[GGA-PBE] HfTe2, sheet: vacuum work function = 4.69 eV
[GGA-PBE] YZrCl2, neutral Y-on-Zr antisite in a sheet, 36-atom cell (remark: doubtful): vacuum work function = 4.86 eV
[GGA-PBE] Pt3CuAl4 (space group R3), In dopant on an Al site (next to 1 Cu and 6 Pt), 1 out of 16 (remark: doubtful: it includes the strain energy of another functional's geometry): ΔE_sub = 1.69 eV
[HSE] ErVO4 (space group I41/amd): computed E_g = 0.00 eV
[rev-vdW-DF2] PbBrI (space group R3m): unit-cell parameter a = 4.502 Å, c = 20.14 Å, calculated density = 5.834 g/cm³, mean NN distance = 3.126 Å, average interlayer distance d = 6.714 Å
[WC] MnPtSeS3, isolated sheet (remark: doubtful): ionization potential = 6.13 eV
[LDA] Ti2ZnSi (space group Pmmm): computed E_g = 0.00 eV
[GGA-PBE] ZrO2 (space group Pca21), (100) surface, 10.6 Å film: computed lowest direct band-gap energy E_dir = 3.769 eV; vs measured: bulk ZrO2 (monoclinic, P21/c): smallest direct gap = 5.3 eV (electron energy loss spectroscopy)
[GGA-PBE] (110)-oriented full-Heusler MnCo2Si surface, 5.8-Å-thick slab: magnetic moment per atom = 1.04 μB per atom
[HSE06@PBE] (010)-oriented γ-Y2Si2O7 surface, 16.2-Å-thick slab: ionization potential = 7.88 eV
[SCAN] HfZrSeO5, sheet (remark: doubtful): conduction band minimum below the vacuum level = 4.21 eV
[GGA-PBEsol] Pt, (111) slab, approx. thickness 12 Å, Cu instead of the outermost Pt: vacuum work function = 4.76 eV